Simulation summary

MGGAC run on TiCoSi (Pnma), -0.8% biaxial strain in the (001) plane finished: density of states within about 0.4 eV of the Fermi level = 0.698 states/eV per atom
rSCAN run on Al3 As2 B3 N4 (P3m1), -1% equibiaxial strain in (0001) finished: density of states within about 0.4 eV of the Fermi level = 0.093 states/eV per atom
PBEsol run on Al4 As3 Ga2 N3 (Cm), under uniaxial strain of +2% in the [010] direction, other dimensions fixed finished: density of states within about 0.4 eV of the Fermi level = 0.113 states/eV per atom, energy relative to the unstrained cell = 3.356 meV/atom, uniaxial stress, positive in tension = 3.287 GPa
MS2 run on Nb1 Si4 Ti1 (C2/m), +1.5% equibiaxial strain in (001) finished: density of states within about 0.4 eV of the Fermi level = 0.409 states/eV per atom
PBEsol run on Bi1 Te1 Y2 (Imma) finished: density of states within about 0.4 eV of the Fermi level = 0.407 states/eV per atom, energy relative to the R-3m order = -2.492 meV/atom
LDA run on As1 P1 Se8 Ti2 (C2/m) finished: density of states within about 0.4 eV of the Fermi level = 0.423 states/eV per atom
r2SCAN-L run on C6 Mo1 Ta1 W4 (P3m1) finished: density of states within about 0.4 eV of the Fermi level = 0.449 states/eV per atom
r2SCAN+D3(BJ) run on Mo3 S2 Se6 V1 (Pm), -2.4% equibiaxial strain in (001) finished: density of states within about 0.4 eV of the Fermi level = 0.269 states/eV per atom, energy relative to the unstrained cell = 16.55 meV/atom, mean in-plane stress, positive in tension = -5.941 GPa
PBEsol run on Cr4 Se8 Zr1 (P-3m1), +0.75% equibiaxial strain in (0001) finished: density of states within about 0.4 eV of the Fermi level = 0.422 states/eV per atom, spin polarisation near the Fermi level = 54.20 %, largest spin moment on one atom = 2.760 μB, energy relative to the unstrained cell = 0.735 meV/atom, mean in-plane stress, positive in tension = 0.901 GPa
r²SCAN run on S2 Sc1 Sr1 (R-3m) finished: density of states within about 0.4 eV of the Fermi level = 0.433 states/eV per atom
N12 run on Fe1 Pt5 (Cmmm), ferromagnetic (001) sheets with alternating magnetization finished: density of states within about 0.4 eV of the Fermi level = 1.157 states/eV per atom, largest spin moment on one atom = 3.062 μB
PBEsol+SOC run on IrMn (P4/mmm) finished: density of states within about 0.4 eV of the Fermi level = 0.988 states/eV per atom, largest spin moment on one atom = 2.044 μB, largest orbital moment on one atom, in size = 0.063 μB
HISS run on Ge4 Pd1 Ti7 (P-3m1) finished: density of states within about 0.4 eV of the Fermi level = 0.441 states/eV per atom
PBEsol+SOC run on CsCl-type MnRh, parallel (FM) spin order finished: density of states within about 0.4 eV of the Fermi level = 0.779 states/eV per atom, largest spin moment on one atom = 3.391 μB, largest orbital moment on one atom, in size = 0.023 μB; vs experiment: MnRh (tetragonal CuAu (L1_0) type, P4/mmm): ordered moment = 2.3 μB (for Mn, 77 K, neutron diffraction)
LDA run on ordered Zr0.25Ti0.75Se2 (R-3m) finished: density of states within about 0.4 eV of the Fermi level = 0.305 states/eV per atom
MS-B86bl run on Au3 In1 Sb2 (Cmcm) finished: density of states within about 0.4 eV of the Fermi level = 0.368 states/eV per atom
r²SCAN run on C6 Cr1 Si4 W1 (P3m1), +0.8% equibiaxial strain in (0001) finished: density of states within about 0.4 eV of the Fermi level = 0.189 states/eV per atom, spin polarisation near the Fermi level = 16.32 %, largest spin moment on one atom = 2.258 μB, energy relative to the unstrained cell = 2.240 meV/atom, mean in-plane stress, positive in tension = 4.121 GPa
r²SCAN run on Fe6 Ge6 Mn1 (P6/mmm) finished: density of states within about 0.4 eV of the Fermi level = 0.449 states/eV per atom, spin polarisation near the Fermi level = -21.95 %, largest spin moment on one atom = 3.943 μB
HSE12s run on MoAl5 (R-3c) finished: density of states within about 0.4 eV of the Fermi level = 0.228 states/eV per atom, energy relative to the P321 structure = 2.53 meV/atom
MS-B86bl run on Mn1 Sb2 Ti1 (P-3m1), magnetic ordering: UUD finished: density of states within about 0.4 eV of the Fermi level = 0.608 states/eV per atom, spin polarisation near the Fermi level = -0.51 %, largest spin moment on one atom = 3.649 μB
LDA run on Ge1 Mn2 (P63/mmc), spin-polarized, FM finished: density of states within about 0.4 eV of the Fermi level = 0.905 states/eV per atom, spin polarisation near the Fermi level = -16.63 %, largest spin moment on one atom = 2.552 μB
PBEsol run on Al6 Ni1 Pt1 Ti4 (Imm2), +1% equibiaxial strain in (001) finished: density of states within about 0.4 eV of the Fermi level = 0.720 states/eV per atom, energy relative to the unstrained cell = 2.141 meV/atom, mean in-plane stress, positive in tension = 2.142 GPa
r²SCAN run on B1 Co3 (I-42m) finished: density of states within about 0.4 eV of the Fermi level = 0.737 states/eV per atom, spin polarisation near the Fermi level = -52.77 %, largest spin moment on one atom = 1.719 μB; vs experiment: B1 Co3 (Pnma): ordered moment = 1.116 μB (for Co, saturation magnetization)
r2SCAN+D3(BJ) run on Au2 Ge1 O3 (P21/m) finished: density of states within about 0.4 eV of the Fermi level = 0.139 states/eV per atom